DFT results

compound; symmetry; case; method; computed band-gap energy [eV]; lab value
ZrTi₂O₆; Cm; at 10 gigapascals; DD-RSH-CAM; 6.03; -
K₂AuCoO₄; Pm; -; LC-ωPBE; 9.43; -
Sr3CaPb2Sn2O12; P1; -; HSE; 2.49; -
ordered Zn₀.₅Cd₀.₅At₂; P222₁; sheared by +1.8% between the [010] and [001] axes; optB86b-vdW; 1.73; -
PdCuGa₄; P4/mmm; -; HSE; 0.00; -
Zn₄O₃S; I4̄2m; at 8 gigapascals; DD-r2SCANH; 3.13; -
Ti₄C₂SbAs; P6̄m2; -; HSE; 0.00; -
BeHg₃Te₃S; R3m; -; HSE; 0.97; -
Ca₃GeO; Imma; -; LDA; 0.00; band gap = 0.8 eV (powder, diffuse reflectance)
Ti3Mo2WGe2Si; Amm2; -; HSE; 0.00; -
ordered Al₀.₂₅Ga₀.₇₅P₀.₅Sb₀.₅; C2; (100) plane strained biaxially by -3%; HSE; 1.59; -
TiO₂; C2/m; constrained to the HfO₂ lattice; MN15-L; 2.85; unstrained TiO2 (phase not stated): band gap = 3.1 eV (298 K)